Calculated properties

According to r2SCAN+rVV10, W has a density of states within about 0.2 eV of the Fermi energy of 0.391 states/eV per atom and a ⟨vF⟩ of 8.549 10⁵ m/s. At the GGA-PBE level, Ir shows a density of states within about 0.2 eV of the Fermi energy of 0.949 states/eV per atom and a ⟨vF⟩ of 7.678 10⁵ m/s. According to PBE+D3(BJ), ReMoSSe3 (space group P3m1, No. 156) has a density of states within about 0.2 eV of the Fermi energy of 0.457 states/eV per atom. At the DFT-LDA level, TiSnS2Se2 (space group P2/m) shows a density of states within about 0.2 eV of the Fermi energy of 0.267 states/eV per atom. At the MS2 level, L12 PdCu3 shows a density of states within about 0.2 eV of the Fermi energy of 0.378 states/eV per atom. At the r²SCAN level, HfZr3C4 (space group Pm-3m, No. 221) (under uniaxial strain of +2% in the [111] direction) shows a density of states within about 0.2 eV of the Fermi energy of 0.107 states/eV per atom, an E(ε) − E(0) of 6.575 meV per atom and a tension-positive uniaxial stress of 8.345 GPa. At the GGA-PBEsol level, PtPdGeSi (space group P21/m, No. 11) (+0.5% biaxial strain parallel to (100)) shows a density of states within about 0.2 eV of the Fermi energy of 0.269 states/eV per atom, an E(ε) − E(0) of 0.536 meV per atom and a mean in-plane stress σ∥ (positive = tensile) of 1.161 GPa. At the GGA-PBEsol level, LiCa2Mg (space group Fm-3m, No. 225) (-1.5% (001) biaxial strain, out-of-plane dimension fixed) shows a density of states within about 0.2 eV of the Fermi energy of 1.091 states/eV per atom and a ⟨vF⟩ of 4.323 10⁵ m/s. At the SCAN level, cubic perovskite SrNbO3 (space group Pm-3m) (-2.25% biaxial strain in the (110) plane) shows a density of states within about 0.2 eV of the Fermi energy of 0.225 states/eV per atom. At the rVV10 level, AlPd6Au (space group P4/mmm, No. 123) (in the MgPd6Au lattice) shows a density of states within about 0.2 eV of the Fermi energy of 0.943 states/eV per atom. At the DFT-LDA level, TiNbMo2N4 (space group Cm, No. 8) (under an applied pressure of 1.5 GPa) shows a density of states within about 0.2 eV of the Fermi energy of 0.447 states/eV per atom. At the GGA-PBE level, In2GaPAs2 (space group Immm, No. 71) shows a density of states within about 0.2 eV of the Fermi energy of 0.532 states/eV per atom. According to GGA-PBEsol, LaMg (space group Pm-3m) (on the lattice of LaZn) has a density of states within about 0.2 eV of the Fermi energy of 0.845 states/eV per atom, a ⟨vF⟩ of 4.837 10⁵ m/s, a ħω_p (directional average) of 4.952 eV and a bulk resistivity × MFP, directional mean of 11.07 10⁻¹⁶ Ω m². At the DFT-LDA level, Sr2HfNbO6 (space group P4/mmm, No. 123) (+2.25% axial strain along [110] at fixed cross-section) shows a density of states within about 0.2 eV of the Fermi energy of 0.249 states/eV per atom, an E(ε) − E(0) of 7.192 meV per atom and a tension-positive uniaxial stress of 7.857 GPa. According to DFT-LDA, Se (space group Pbam, No. 55) (remark: doubtful) has a density of states within about 0.2 eV of the Fermi energy of 0.462 states/eV per atom and a ⟨vF⟩ of 9.101 10⁵ m/s. According to r²SCAN, FeNiTe2 (space group P-3m1, No. 164) (-3.6% biaxial strain parallel to (11-20)) has a density of states within about 0.2 eV of the Fermi energy of 0.786 states/eV per atom and a ⟨vF⟩ of 3.484 10⁵ m/s. At the rev-vdW-DF2 level, In2NP (space group P-3m1) shows a density of states within about 0.2 eV of the Fermi energy of 0.404 states/eV per atom and a ⟨vF⟩ of 6.651 10⁵ m/s. At the GGA-PBE level, AlAg (space group Cmmm, No. 65) shows a density of states within about 0.2 eV of the Fermi energy of 0.277 states/eV per atom and a ⟨vF⟩ of 10.66 10⁵ m/s. According to DFT-LDA, Ag3Al5 (space group P4/mmm, No. 123) (+2% biaxial strain parallel to (001)) has a density of states within about 0.2 eV of the Fermi energy of 0.344 states/eV per atom. According to GGA-PBEsol, CdSiSb2 (space group P4/mmm, No. 123) (in the CuSiSb2 lattice) has a density of states within about 0.2 eV of the Fermi energy of 0.467 states/eV per atom. According to PBE+D3(BJ), CuO (space group P42/mmc, No. 131) (under an applied pressure of 2 GPa) has a density of states within about 0.2 eV of the Fermi energy of 0.553 states/eV per atom and a ⟨vF⟩ of 2.999 10⁵ m/s. According to vdW-DF, Ag (space group Fm-3m) (at 7.5 GPa) has a density of states within about 0.2 eV of the Fermi energy of 0.264 states/eV per atom, a ⟨vF⟩ of 14.43 10⁵ m/s, a ħω_p (directional average) of 9.209 eV and a bulk resistivity × MFP, directional mean of 8.615 10⁻¹⁶ Ω m². In the lab, Ag (Fm-3m) at ambient pressure shows a plasma energy of 8.9 eV (Drude fit to optical data). According to r2SCAN+rVV10, PdTe2 (space group P-3m1, No. 164) has a density of states within about 0.2 eV of the Fermi energy of 0.465 states/eV per atom and a ⟨vF⟩ of 6.779 10⁵ m/s. According to MS2, NbCrAlC (space group P-6m2, No. 187) has a density of states within about 0.2 eV of the Fermi energy of 0.537 states/eV per atom. At the GGA-PBE level, Ni3Pd (space group Pmm2, No. 25) shows a density of states within about 0.2 eV of the Fermi energy of 1.905 states/eV per atom, a ⟨vF⟩ of 1.802 10⁵ m/s, an electron spin polarization in an energy window around EF of -82.11 % and a largest local spin magnetic moment μ_spin of 0.735 Bohr magnetons. According to DFT-LDA, TaMoPt2 (space group Pmm2, No. 25) has a density of states within about 0.2 eV of the Fermi energy of 0.464 states/eV per atom and a ⟨vF⟩ of 5.167 10⁵ m/s. According to GGA-PBEsol, Mo4MnFeB4 (space group P4/m) (+2% biaxial strain in the (001) plane) has a density of states within about 0.2 eV of the Fermi energy of 0.493 states/eV per atom, an electron spin polarization in an energy window around EF of -16.64 %, a largest local spin magnetic moment μ_spin of 1.924 Bohr magnetons, an E(ε) − E(0) of 12.69 meV per atom and a mean in-plane stress σ∥ (positive = tensile) of 9.751 GPa. According to LDA (VWN), 1T-PtSe2 (space group P-3m1) (-3% uniaxial strain along [1-100]) has a density of states within about 0.2 eV of the Fermi energy of 0.255 states/eV per atom. According to WC, D022-TiGa3 (space group I4/mmm, No. 139) (under uniaxial strain of -3% in the [110] direction) has a density of states within about 0.2 eV of the Fermi energy of 0.342 states/eV per atom and a ⟨vF⟩ of 5.836 10⁵ m/s. At the DFT-LDA level, Ba2TiRuO6 (space group P4/mmm, No. 123) (-0.5% biaxial strain parallel to (001)) shows a density of states within about 0.2 eV of the Fermi energy of 0.388 states/eV per atom. According to vdW-DF2, Co3Pd (space group P-6m2, No. 187) has a density of states within about 0.2 eV of the Fermi energy of 0.969 states/eV per atom, a ⟨vF⟩ of 2.982 10⁵ m/s, an electron spin polarization in an energy window around EF of -70.54 % and a largest local spin magnetic moment μ_spin of 1.712 Bohr magnetons. At the AM05 level, MnCoAs (space group P4/nmm, No. 129) (+2% biaxial strain parallel to (001)) (remark: doubtful) shows a density of states within about 0.2 eV of the Fermi energy of 0.381 states/eV per atom and an electron spin polarization in an energy window around EF of -15.07 %.